Calculated properties

Au4Cu4Ge [I4/mmm] | HSE12s | density of electronic states g(E) within roughly 0.2 eV on either side of the Fermi level: 0.229 states/eV per atom
bismuth oxyfluoride (BiOF) [R-3m], applied [1-100]–[0001] shear of +4.5% | rVV10 | energy relative to the unstrained structure: 3.649 meV per atom | σ_shear: 1.636 GPa
KRuO3 [R-3] | PBEsol | atomic volume: 14.3 A^3/atom
K2Li4SbAs [Pmm2], +0.75% biaxial strain in the (001) plane | HSE06 | calculated energy gap: 1.32 eV
Ba2BiO6Ta [Pmm2], [010] axis strained uniaxially by -2% | PBEsol | a: 4.035 angstrom | b-axis lattice constant: 7.801 angstrom | cell parameter along the c axis: 5.500 angstrom | crystallographic density Dx: 7.295 g/cm^3 | nearest-neighbor distance averaged over all atoms: 2.127 angstrom | min. Bi–1NN distance: 2.215 angstrom
AuGe4 [P3121] | r2SCAN | crystallographic density Dx: 8.209 g/cm^3 | nearest-neighbor distance averaged over all atoms: 2.640 angstrom | a: 6.382 angstrom | cell parameter along the c axis: 8.386 angstrom | avg. NN distance at the Au site (8 neighbors): 2.707 angstrom
Co8Ru [I4/mmm] | PBEsol | a: 7.431 angstrom | cell parameter along the c axis: 3.493 angstrom | crystallographic density Dx: 9.860 g/cm^3 | nearest-neighbor distance averaged over all atoms: 2.429 angstrom
Cd3HgTe4 [R3m] | TASK | calculated energy gap: 0.92 eV; vs measured: Cd0.75Hg0.25Te (alloy, F-43m): optical gap 1.03 eV (film, electrodeposited, annealed at 300 C, optical absorption)
O8Pb3Sb2 [C2/m] | rev-vdW-DF2 | conduction-band effective mass: 0.38 m0
Cr2FePt9 [P4/mmm] | PBEsol | bulk modulus B0: 261 GPa
CsF6Fe [R-3] | PBEsol | atomic volume: 17.0 A^3/atom
B4N5Sc [Imm2] | LDA | E_form: -1.32 eV/atom
Co7Cu5 [P3m1] | PET-OMat-S (machine-learned potential) | atomic volume: 11.2 A^3/atom
C7H5NS5 [P-1] | r2SCAN+D4 | E_form: 0.08 eV/atom
C10H12O8 [P-1], under 6 GPa | r2SCAN+D3(BJ) | atomic volume: 7.6 A^3/atom; vs measured: C10H12O8 (P-1) at ambient pressure: volume 9.93 Å³/atom (295 K, diffraction)
Al8Cu4U [I4/mmm] | PBEsol | net magnetization: 0.23 μB/atom
GaInO6Sc2 [R3], R3 configuration, 33% heteroatomic pairs | TPSS (remark: doubtful: it includes the strain energy of another functional's geometry) | relative energy vs. the R-3 ordering with 67% heteroatomic pairs: -5.618 meV per atom
Al3As4In3P2 [P3m1], -1.5% (0001) biaxial strain | HSE06 | calculated lowest direct bandgap: 1.375 eV | directional harmonic mean hole mass ⟨1/mh*⟩⁻¹: 0.234 m0 | energy relative to the unstrained structure: 5.348 meV per atom | average in-plane stress (tensile positive): -2.343 GPa
InNiY [P-62m], +1% (10-10) biaxial strain | PBEsol | atomic volume: 19.6 A^3/atom
CdF8H4Sr [F222] | LAK (remark: doubtful: it includes the strain energy of another functional's geometry) | E_form: -2.48 eV/atom
C14H14Cl2N2OZn [P-1] | evGW0@r2SCAN | calculated lowest direct bandgap: 4.313 eV
SbTaZr2 [P4/mmm] | PBEsol | density of electronic states g(E) within roughly 0.2 eV on either side of the Fermi level: 0.568 states/eV per atom | average Fermi velocity: 4.197 10⁵ m/s
Ba6Au3Sb2As [C2/c] | r2SCAN | atomic volume: 34.0 A^3/atom
F6GaH6InN2 [Cm] | r2SCAN (remark: doubtful) | directional harmonic mean hole mass ⟨1/mh*⟩⁻¹: 4.295 m0
AsO8Sc2V [Amm2] | r2SCAN | median energy of optical excitations: 7.723 eV
C4H5BrClN3 [P-1] | HISS | calculated lowest direct bandgap: 3.944 eV
Ti2NbMn3 [P4/mmm], -2.25% uniaxial strain along [001] | MS-B86bl (remark: doubtful: the k-mesh, or the interpolation on it, may be too coarse) | density of electronic states g(E) within roughly 0.2 eV on either side of the Fermi level: 0.969 states/eV per atom
Bi2O7Si2 [C2/m], +1% (001) biaxial strain | PBEsol | conduction-band effective mass: 0.76 m0
Nb2Sn3S10 [C2/m] | r2SCAN (remark: doubtful: it includes the strain energy of another functional's geometry) | E_form: -0.74 eV/atom
CdSSeSn [P2/m] | PBEsol | atomic volume: 23.1 A^3/atom
HfO4W [I41md] | SevenNet-0 (machine-learned potential) | lowest optical-branch frequency at the BZ center (negative for an imaginary mode): -100.2 cm-1
BGa2InSb4 [R3m], under 2 GPa | r2SCAN | atomic volume: 26.7 A^3/atom